First-principles data

Formula  Space group  Case  Theory  Remark  Result  expt.
PbSiCSn  No. 156  -  SevenNet-l3i5 (machine-learned potential)  -  C11 66.07 GPa; C12 38.39 GPa; C13 25.60 GPa; C33 111.7 GPa; C44 -11.76 GPa  -
SnNbS₂Se₂  No. 10  under biaxial strain of -2.4% in the (100) plane, other dimensions fixed  PBE+D3(BJ)  -  density of states within about 0.2 eV of the Fermi energy 0.438 states/eV per atom; average in-plane normal stress (+ tensile, − compressive) -3.820 GPa  -
ordered Sn₀.₅Ge₁.₅SiN₄  No. 6  under biaxial strain of +1.6% in the (001) plane, other dimensions fixed  CHGNet 0.3.0 (machine-learned potential)  -  E_strain 6.855 meV atom⁻¹; average in-plane normal stress (+ tensile, − compressive) 5.104 GPa  -
CrTaN₂  No. 156  alternating spin-up and spin-down (101̄0) planes  PBEsol  -  density of states within about 0.4 eV of the Fermi energy 0.634 states/eV per atom; E − E(FM start) -17.15 meV per Cr atom  -
ordered ZnS₀.₅Se₀.₅  No. 186  -  PBEsol  -  calculated energy band gap 1.4 eV  -
FeSi-type AlPt  -  -  r2SCAN  -  length of lattice vector a 4.877 Å; calculated density 12.71 g/cc; mean nearest-neighbour distance 2.603 Å  a = 4.863 Å (FeSi type, powder XRD with LaB6 standard), density 12.8 g/cm³ (X-ray)
VTa₄C₅  No. 166  -  PBEsol  -  mean atomic volume 11 Å^3/atom  -
wurtzite CdS  No. 186  strained +4.5% in shear between [0001] and [11̄00]  PBEsol  without LO-TO splitting  highest Γ-point phonon frequency 295 cm-1  CdS (F-43m): highest zone-centre phonon 246 cm⁻¹ (film, 4.1 nm, 100 K, in situ resonant Raman)